compound & space group & case & method & remark & result & measured \\
\hline
AlIr$_2$Ti & Fm$\bar{3}$m & - & AM05 & - & density of states N(E) averaged over approximately E$_F$ ± 0.2 eV 1.184 states/eV per atom; mean Fermi velocity ⟨v$_F$⟩ 2.180 10⁵ m/s & - \\
ScTlF$_6$ & R$\bar{3}$ & +3.6% [0001] uniaxial strain, lateral dimensions fixed & r2SCAN & - & minimum optical phonon frequency ω$_{min}$ at the Γ point (imaginary modes negative) 95.88 cm-1; ⟨ε$_∞$⟩ 2.414; polarization-averaged long-wavelength refractive index 1.554; n$_e$ − n$_o$ 0.049 & - \\
ScSbSeTe$_2$ & C2/m & - & rVV10 & without LO-TO splitting & top zone-centre optical mode 235 cm-1 & - \\
K2PtCl6-type WRb$_2$Cl$_6$ & - & - & PBEsol & doubtful & electrical resistivity at 300 K 92.0 μΩ-cm & - \\
In$_3$Ti$_4$ & P6/mmm & - & SCAN+rVV10 & - & formation energy per atom -0.15 eV per atom & - \\
PtAs2O2 & R-3m & at 3 GPa & HSE06 & - & calculated bandgap 0.00 eV & - \\
SnCuZr$_6$ & Pm$\bar{3}$ & - & r2SCAN+D3(BJ)+SOC & - & density of states N(E) averaged over approximately E$_F$ ± 0.2 eV 0.579 states/eV per atom & - \\
GaCo$_2$Mg$_3$ & P4/mmm & - & HSE03 & doubtful: it relaxed to a cell whose proportions differ from the given one's by over 8% & density of states N(E) averaged over approximately E$_F$ ± 0.2 eV 0.333 states/eV per atom; spin polarisation in the vicinity of the Fermi level -5.18 %; largest local spin magnetic moment μ$_{spin}$ 1.929 Bohr magnetons & - \\
Ti$_3$C$_2$ & P$\bar{3}$m1 & - & PET-MAD-S 1.6 (machine-learned potential) & - & volume 12.2 Å3/atom & - \\
GaInTe & P3m1 & - & LDA & - & formation energy per atom -0.16 eV per atom & - \\
ZrMo$_2$N & Cmmm & - & HISS & - & density of states N(E) averaged over approximately E$_F$ ± 0.2 eV 0.484 states/eV per atom; mean Fermi velocity ⟨v$_F$⟩ 4.511 10⁵ m/s & - \\
Cd$_3$BeTe$_4$ & Cm & - & r2SCAN & - & ⟨ε$_∞$⟩ 7.436; polarization-averaged long-wavelength refractive index 2.727 & - \\
Mg3PI3 & Pm & - & PBEsol & - & formation energy per atom -0.95 eV per atom & - \\
ordered Cd$_{0.5}$Zn$_{0.5}$Se$_{0.25}$Te$_{0.75}$ & P$\bar{4}$m2 & - & BEEF-vdW & - & m$_e$* 0.06 m0 & - \\
NaCsS & P$\bar{6}$m2 & - & SCAN & - & direction-averaged hole mass m$_h$ (harmonic mean) 0.881 m0 & - \\
ZnCd$_2$BeTe$_4$ & R3m & - & BEEF-vdW & - & direction-averaged hole mass m$_h$ (harmonic mean) 0.219 m0 & - \\
In$_4$HgAs$_4$Se & R3m & - & PBEsol & - & volume 28.3 Å3/atom & - \\
ordered In$_{0.25}$Al$_{0.75}$As$_{0.25}$Sb$_{0.75}$ & Cm & ε$_{biax}$ = +1% in the (001) plane & HSE06 & - & calculated direct band gap 0.994 eV; E(ε) − E(0) 1.825 meV/atom; average in-plane stress (σ$_{xx}$ + σ$_{yy}$)/2 (tensile > 0) 1.001 GPa & - \\
B$_2$NSb & I$\bar{4}$2d & - & PBEsol & - & formation energy per atom 0.30 eV per atom & - \\
AgMn$_3$N & P$\bar{4}$m2 & - & AM05 & - & calculated bandgap 0.00 eV & - \\
HfSe$_2$ & R$\bar{3}$m & at a pressure of 2 GPa & rev-vdW-DF2 & doubtful: the gap is so narrow that the bands may be crossed or inverted & calculated direct band gap 1.359 eV & HfSe2 (1T, P-3m1) at ambient pressure: smallest direct gap 2.02 eV (reflectivity) \\
YNa$_3$P$_2$O$_8$ & C2/m & - & r2SCAN & - & static dielectric constant κ 16.0 & - \\
PbHfO3 & R-3 & - & DD-RSH-CAM & - & calculated bandgap 4.73 eV & PbHfO3 (perovskite, Pbam): band gap 3.4 eV (optical measurement) \\
ordered TiSe$_{1.75}$S$_{0.25}$ & Cm & - & rVV10 & - & volume 22.6 Å3/atom & - \\